First-principles data

Calculations on La₄Ni₃O₈ (La-438) (space group I4/mmm, tetragonal) (at 8 GPa) with PBEsol+DMFT yield a highest long-lived on-site d-electron moment in the paramagnetic (PM) phase of 0.470 μB, a largest instantaneous d-shell moment m_inst of 1.053 μB and a quasiparticle mass enhancement of 3.274. With r2SCAN meta-GGA, we obtain for ZrMoCN (space group R3m) (at 6 GPa) a cell volume per atom of 11.1 A^3/atom. With DFT (PBEsol), we obtain for Zn₂InSb₂ (space group I4/mmm, tetragonal) (+1.2% biaxial strain in the (110) plane) a N(E) within ~0.2 eV of EF of 0.342 states/eV per atom, a ΔE vs. the undeformed cell of 0.803 meV/atom and a mean in-plane normal stress in the tension-positive convention of 0.396 GPa. With HSE03, we obtain for ZrSb (space group P213) a N(E) within ~0.2 eV of EF of 0.354 states/eV per atom, a G_VRH of 66.38 GPa, an E_VRH of 166.8 GPa, an elastic stiffness coefficient c11 of 227.6 GPa, an elastic stiffness coefficient c12 of 57.42 GPa and an elastic stiffness coefficient c44 of 56.18 GPa. Calculations on CrSnS₂ (space group R3̄m, rhombohedral) (spins 120° spiral) with WC yield a total magnetic moment per atom of 0.00 Bohr magnetons per atom. With r2SCAN meta-GGA, we obtain for TiMnCo₄ (space group F4̄3m, cubic) (-1.5% biaxial strain in the (001) plane) (remark: doubtful) a N(E) within ~0.2 eV of EF of 0.821 states/eV per atom, a spin polarization around the Fermi energy of -54.06 % and a maximum atom-resolved spin moment of 3.492 μB. Calculations on WMn2Ge (space group P4/mmm) (+0.75% biaxial strain in the (001) plane) with r2SCAN meta-GGA yield a reflectance (589 nm) of 63.29 %, a real refractive index (589 nm) of 4.723, a k (589 nm) of 4.325, a real refractive index (193 nm) of 1.600 and a k (193 nm) of 2.968. With r2SCAN meta-GGA, we obtain for Pd₆TlSb (space group P4/mmm, tetragonal) a formation enthalpy of -0.34 eV/atom. Calculations on ordered Mg₀.₅Hg₀.₅GeP₂ (space group I4̄, tetragonal) with LAK yield a computed bandgap of 1.75 eV. Calculations on Au2CdSiS3Se (space group Cm) with HSE06 hybrid DFT yield a formation enthalpy of -0.37 eV/atom. With AM05, we obtain for K2CuAgHf2Te6 (space group Amm2) a computed bandgap of 0.00 eV. Calculations on Pb₃STe₂ (space group Immm, orthorhombic) with mTASK (remark: doubtful) yield a hole eff. mass (directional harmonic avg.) of 0.148 m0. With r2SCAN meta-GGA, we obtain for NbIr2Al (space group Fm-3m) a cell volume per atom of 15.3 A^3/atom. Calculations on YAl₂CNO (space group R3̄m, rhombohedral) with DFT (PBEsol) (remark: doubtful: the gap is so narrow that the bands may be inverted) yield an electron effective mass m* of 0.34 m0. Calculations on RbK₂Cu₃P₂ (space group R3̄m, rhombohedral) (+2.25% uniaxial strain along [11-20]) with r2SCAN meta-GGA (remark: doubtful) yield an electron effective mass m* of 0.41 m0. Calculations on Ti₂TaV₃C₄ (space group P3̄m1, trigonal) (at 16 GPa) with mBEEF yield a N(E) within ~0.2 eV of EF of 0.429 states/eV per atom, a spin polarization around the Fermi energy of 15.58 % and a maximum atom-resolved spin moment of 0.996 μB. With r2SCAN meta-GGA, we obtain for ordered Cd₀.₇₅Zn₀.₂₅S₀.₇₅Te₀.₂₅ (space group P3m1, trigonal) (at 4 GPa) a cell volume per atom of 24.6 A^3/atom. With TM, we obtain for MoCo3Pt2Ni2 (space group P-4m2) (at 4 GPa) a total magnetic moment per atom of 0.63 Bohr magnetons per atom. With MACE-MPA-0 (machine-learned potential), we obtain for ZrB₂C (space group R3̄m, rhombohedral) a formation enthalpy of -0.45 eV/atom. Measurements on PtGe (Pnma) find a formation enthalpy of -91 kJ/mol, or -0.47 eV per atom (by direct synthesis calorimetry). With optB88-vdW, we obtain for PtGe (platinum monogermanide) (space group P6₃/mmc, hexagonal) a formation enthalpy of -0.32 eV/atom. Calculations on ZrMnPt₂ (space group Pmmm, orthorhombic) (+1% biaxial strain in the (001) plane) with r²SCAN-L (remark: not the ground state) yield a total magnetic moment per atom of 0.00 Bohr magnetons per atom. With DFT (PBEsol), we obtain for KBaMo₆Se₆ (space group P6̄, hexagonal) a lowest zone-center optical phonon frequency (negative if imaginary) of 53.51 cm⁻¹. With HSE06 hybrid DFT, we obtain for Sc₂SSe₂ (space group I4₁md, tetragonal) (at 2 GPa) a computed minimum direct energy gap of 3.044 eV and a median optical excitation energy of 6.224 eV. With rVV10, we obtain for SnFBr (space group P21/m) a bulk modulus of 21 GPa.